{"compound": "SnPbInI7", "space_group": "Cm", "method": "PBEsol", "wavenumber of the lowest-lying optical phonon at the Brillouin zone centre (negative if imaginary) [cm⁻¹]": 11.91, "mean electronic dielectric constant ε_∞": 7.747, "zero-frequency electronic refractive index (directional average)": 2.783}
{"compound": "zinc telluride (ZnTe)", "space_group": "R-3m", "method": "LDA", "atomic volume [Å^3/atom]": 25.8, "measured": "ZnTe (F-43m): volume = 28.22 Å³/atom (diffraction)"}
{"compound": "W4VN5", "space_group": "P-6m2", "method": "PBEsol", "bulk modulus B_0 [GPa]": 394}
{"compound": "W4GaC2As", "space_group": "P-6m2", "method": "HSE06", "remark": "doubtful: it includes the strain energy of another functional's geometry", "formation energy [eV/atom]": 0.17}
{"compound": "ordered Cd0.4Zn0.6S0.4Se0.6", "space_group": "R3m", "method": "PBEsol", "atomic volume [Å^3/atom]": 23.2}
{"compound": "Zn2SO", "space_group": "Pm", "method": "PBEsol", "remark": "doubtful", "mean electronic dielectric constant ε_∞": 5.931, "zero-frequency electronic refractive index (directional average)": 2.435}
{"compound": "La3YPSbBi2", "space_group": "Pm", "method": "HSE06", "atomic volume [Å^3/atom]": 32.4}
{"compound": "Cd5HgSe4Te2", "space_group": "P3m1", "method": "Stillinger-Weber (force field)", "wavenumber of the lowest-lying optical phonon at the Brillouin zone centre (negative if imaginary) [cm⁻¹]": 26.93}
{"compound": "NiSb2", "space_group": "Fm-3m", "method": "SevenNet-l3i5 (machine-learned potential)", "formation energy [eV/atom]": -0.08, "measured": "NiSb2 (ε, Pnnm): formation enthalpy = -74.1 kJ/mol"}
{"compound": "SnTiSe2Te2", "space_group": "P2/m", "method": "rVV10", "wavenumber of the lowest-lying optical phonon at the Brillouin zone centre (negative if imaginary) [cm⁻¹]": 39.80}
{"compound": "Ba2MgCd3Ge4", "space_group": "C222", "method": "HISS", "calculated band-gap energy [eV]": 0.00}
{"compound": "CuAl2-type Ta2Ni", "space_group": "I4/mcm", "system": "+3% biaxial strain in the (001) plane", "method": "PET-MAD-S 1.6 (machine-learned potential)", "remark": "without LO-TO splitting", "highest Γ-point phonon frequency [cm⁻¹]": 327}
{"compound": "CaYZn2", "space_group": "Fm-3m", "method": "HSE12s+SOC", "atomic volume [Å^3/atom]": 24.2}
{"compound": "ordered RbCl0.25Br0.75", "space_group": "Pm-3m", "method": "vdW-DF2", "bulk modulus B_0 [GPa]": 15}
{"compound": "Mo2Ru2CoIrSi6", "space_group": "Fmm2", "system": "[010]–[001] shear strain: +1.2%", "method": "HSE06", "DOS near E_F (about ±0.4 eV) [states/eV per atom]": 0.326, "strain energy E_s [meV per atom]": 0.202, "shear stress [GPa]": 0.372}
{"compound": "CsK2OCl", "space_group": "P4/mbm", "method": "r²SCAN", "remark": "doubtful", "mean electronic dielectric constant ε_∞": 2.726, "zero-frequency electronic refractive index (directional average)": 1.651}
{"compound": "Ti2RhC", "space_group": "P63/mmc", "method": "MACE-MPA-0 (machine-learned potential)", "elastic constant C44 [GPa]": 41.88, "Poisson's ratio (Voigt–Reuss–Hill average)": 0.336, "polycrystalline longitudinal elastic wave velocity v_l [km/s]": 6.264, "polycrystalline transverse sound velocity [km/s]": 3.112, "θ_D from the mean sound velocity [K]": 444.9}
{"compound": "WReTeSe3", "space_group": "Pmn21", "method": "r2SCAN+rVV10", "ρ [g/cm^3]": 9.296, "mean distance to the closest neighbouring atom [Å]": 2.534, "lattice parameter a [Å]": 3.343, "b lattice parameter [Å]": 5.767, "lattice constant c [Å]": 13.61, "average nearest-neighbor distance around Te (CN = 3) [Å]": 2.699}
{"compound": "tetragonal silicon disulfide", "space_group": "I-42d", "method": "HSE06", "calculated band-gap energy [eV]": 4.20}
{"compound": "stannite copper cadmium tin selenide", "system": "(100) biaxial strain, ε = -1.2%", "method": "PBEsol", "remark": "without LO-TO splitting", "highest Γ-point phonon frequency [cm⁻¹]": 227}
{"compound": "hexagonal C40 titanium disilicide", "method": "rMS-RPBEl", "atomic volume [Å^3/atom]": 14.1, "measured": "TiSi2 (Fddd): volume = 14.14 Å³/atom (diffraction)"}
{"compound": "RbNaZnF6", "space_group": "P312", "system": "cell parameters taken from RbNaHgF6", "method": "r²SCAN", "mean distance to the closest neighbouring atom [Å]": 2.056}
{"compound": "CsNa2Bi", "space_group": "Pmmn", "method": "LDA (VWN)", "calculated band-gap energy [eV]": 0.00}
{"compound": "ordered CsSi0.5Ge0.5H3", "space_group": "Pm", "method": "MACE-MPA-0+D3(BJ) (machine-learned potential)", "remark": "doubtful: it relaxed to a cell whose proportions differ from the given one's by over 8%", "wavenumber of the lowest-lying optical phonon at the Brillouin zone centre (negative if imaginary) [cm⁻¹]": 38.69}